{"compound": "MnSnNi₆", "space_group": "Fm3̄m, no. 225", "method": "DFT (r2SCAN)", "volume [Å³ per atom]": 12.0}
{"compound": "Ti₂CoIn", "space_group": "C2/m, no. 12", "method": "r²SCAN+rVV10", "computed band gap [eV]": 0.00}
{"compound": "Cu₂CrS₄", "system": "neutral copper on the sulfur site (Cu_S) in a sheet, 28-atom host supercell", "method": "vdW-DF2", "remark": "doubtful", "work function [eV]": 5.20}
{"compound": "Sr₂ScZrO₆", "space_group": "P2₁/c, no. 14", "method": "DFT (r2SCAN)", "lattice constant a [Å]": 5.784, "lattice constant b [Å]": 5.824, "lattice constant c [Å]": 10.02}
{"compound": "Li", "system": "thin film exposing the (0001) face, ≈15 Å thick, Li → Mn substitution at the outermost Li sites", "method": "DFT (PBEsol)", "density of states within about 0.2 eV of the Fermi level [states/eV per atom]": 0.695, "spin polarisation near the Fermi level [%]": -33.52, "largest spin moment on one atom [μB]": 3.935}
{"compound": "WSSe", "space_group": "P6̄m2, no. 187", "method": "HSE06+D3(BJ)", "computed band gap [eV]": 1.18, "experimental value": "WSSe (P3m1): optical gap = 1.9 eV (film, 1 layer, 0 K, photoluminescence)"}
{"compound": "VWSiC₃", "space_group": "Cm, no. 8", "method": "DFT (r2SCAN)", "density of states within about 0.4 eV of the Fermi level [states/eV per atom]": 0.401}
{"compound": "Co₂Pd₃Ni₃", "space_group": "Cm, no. 8", "method": "hybrid DFT (HSE06)", "density of states within about 0.4 eV of the Fermi level [states/eV per atom]": 0.297, "spin polarisation near the Fermi level [%]": -30.63, "largest spin moment on one atom [μB]": 2.298}
{"compound": "La4Ni3PtSn2", "space_group": "Cm", "method": "PBEsol+DMFT", "computed band gap [eV]": 0.00}
{"compound": "YIrSi", "space_group": "Pnma, no. 62", "system": "yttrium-site hafnium (Hf_Y), 25% Hf doping", "method": "optB88-vdW", "density of states within about 0.4 eV of the Fermi level [states/eV per atom]": 0.440}
{"compound": "(110) Rh₂NiAl surface", "space_group": "Fm3̄m, no. 225", "system": "6.2 Å thick film", "method": "DFT (r2SCAN)", "mean distance to the nearest neighbour [Å]": 2.523, "distance between the film's outermost nuclei [Å]": 4.219, "shortest distance between two atoms [Å]": 2.487}
{"compound": "(100) YScCr₂O₈ surface", "space_group": "I4̄m2, no. 119", "system": "10.4 Å thick film", "method": "DFT (r2SCAN)", "work function [eV]": 5.46}